DFT results

InAl7N8 (Pm, No. 6), on the lattice of GaAl7N8 by DFT (PBE) (remark: without LO-TO splitting) -> highest zone-center phonon 843 cm-1
tetragonal BiOCl (P4/nmm) by r2SCAN+D3(BJ) -> electron effective mass 0.37 m_e
SrTl (Pm-3m, No. 221), +2.4% biaxial strain in the (001) plane, other dimensions held by MACE-MPA-0 (machine-learned potential) -> energy relative to the unstrained cell 7.458 meV/atom, mean in-plane stress, positive in tension 1.361 GPa
LiMnSeTe (Cm, No. 8), +3% uniaxial strain along [100] by DFT (PBEsol) -> longest distance from Se to its first shell of neighbours 2.525 Å, mean transverse strain -1.095 %
In4Al4P4Sb3As (R3m), -0.5% biaxial strain in the (0001) plane by DFT (PBE) (remark: without LO-TO splitting) -> highest zone-center phonon 407 cm-1
β-cobalt metal by revPBE -> elastic constant C12 160.6 GPa, elastic constant C44 138.5 GPa, largest spin moment on one atom 1.746 μB, Poisson's ratio (Hill average) 0.290, longitudinal speed of sound in a polycrystal 6.114 km/s, transverse speed of sound in a polycrystal 3.322 km/s [measured: C12 160 GPa (298 K), C44 92 GPa (298 K), Poisson's ratio 0.337 (β (fcc), 298 K); Co (P63/mmc): longitudinal speed of sound 5.88 km/s (293 K), transverse speed of sound 3000 m/s, or 3 km/s; Co (cubic close-packed (fcc), nanocrystalline, Fm-3m): ordered moment 1.8 μB (film, 21.6 nm, for Co, 300 K, SQUID magnetometry)]
Y4Sc3GaN8 (P2/m) by PET-OMat-S (machine-learned potential) -> lowest optical phonon at the zone centre (negative if imaginary) -72.06 cm⁻¹
Ba4TeSe3 (Pm-3m, No. 221) by DFT (PBEsol) -> calculated smallest direct gap 1.649 eV
Sn3Pb4Si3 (Cm) by DFT-LDA -> calculated band gap 0.00 eV
Al2AsSb (R3m), +1.5% biaxial strain in the (0001) plane, other dimensions held by DFT-LDA -> lowest optical phonon at the zone centre (negative if imaginary) 58.69 cm⁻¹
zinc germanium dinitride (ZnGeN2) (P-6m2, No. 187) by PET-OMAD-S (machine-learned potential) -> volume 11.0 Å³/atom [measured: ZnGeN2 (Pna21): volume 11.40 Å³/atom (diffraction)]
cobalt sulfoantimonide (CoSbS) (P2_13, No. 198), -0.8% biaxial strain in the (001) plane by DFT (PBEsol) -> density 7.512 g/cm³, mean distance to the nearest neighbour 2.338 Å, shortest distance from S to its first shell of neighbours 2.267 Å, longest distance from S to its first shell of neighbours 2.518 Å, strain normal to the (001) plane 0.326 % [measured: CoSbS (ullmannite type, P213): density 7.08 g/cm³ (298 K, high-pressure modification, X-ray density)]
HfWSi2 (Pmmm, No. 47), at 3 GPa by r2SCAN+rVV10 -> density of states within about 0.2 eV of the Fermi level 0.490 states/eV per atom, mean Fermi velocity 5.729 10⁵ m/s
ScBi2FeO6 (R3, No. 146), +0.75% biaxial strain in the (0001) plane by DFT (PBEsol) (remark: not the ground state) -> magnetic moment 0.50 μB/atom
PbZrNAs (P3m1, No. 156) by DFT (PBE) -> volume 23.1 Å³/atom
Ti2SeTe3 (P3m1, No. 156) by LDA+SOC -> density of states at the Fermi level 0.475 states/eV per atom